DFT results

Calculations on TaNb2Ni2Al7 [Cm, monoclinic] (-3% uniaxial strain parallel to [010]) with BEEF-vdW yield a volume of 15.0 Å³ per atom.
Calculations on MgCdZn2O4 [Pmm2] with MACE-MPA-0 (machine-learned potential) yield a volume of 13.3 Å³ per atom.
With r2SCAN, we obtain for Ga7N3As4 [R3m, rhombohedral] a volume of 17.6 Å³ per atom.
With MACE-MPA-0 (machine-learned potential), we obtain for AgCu2I4 [P-42m, tetragonal] a volume of 33.7 Å³ per atom.
Calculations on PX-phase lead titanate (-3.6% uniaxial strain parallel to [001]) with PBEsol yield a volume of 14.5 Å³ per atom. When unstrained PbTiO3 (I4/m) is measured, the volume is 14.65 Å³/atom (293 K, diffraction).
Calculations on beta-bismuth oxide with MACE-MPA-0+D3(BJ) (machine-learned potential) yield a volume of 17.4 Å³ per atom. In the lab, it shows a volume of 16.88 Å³/atom (diffraction).
Calculations on Sc5SeTe4 [R-3m, rhombohedral] with HSE06 yield a volume of 24.1 Å³ per atom.
With HSE06, we obtain for Fe3B [I-42m] (-2.4% biaxial strain in the (100) plane) (remark: doubtful) a volume of 10.2 Å³ per atom.
Calculations on AlSn2NbO6 [Amm2, orthorhombic] with r2SCAN yield a volume of 12.6 Å³ per atom.
Calculations on Fe6PtNi [Fm-3m] (+2.25% biaxial strain in the (110) plane) with PBEsol yield a volume of 11.8 Å³ per atom.
With MS2, we obtain for thallium hexafluoroantimonate [R-3m, rhombohedral] (initial space group R-3m) a volume of 16.3 Å³ per atom.
With HSE06, we obtain for C6H11I3N2O [P2_1/c, monoclinic] (at 2 gigapascals) a volume of 12.6 Å³ per atom. In the lab, C6H11I3N2O (P21/c) at ambient pressure shows a volume of 13.64 Å³/atom (150 K, diffraction).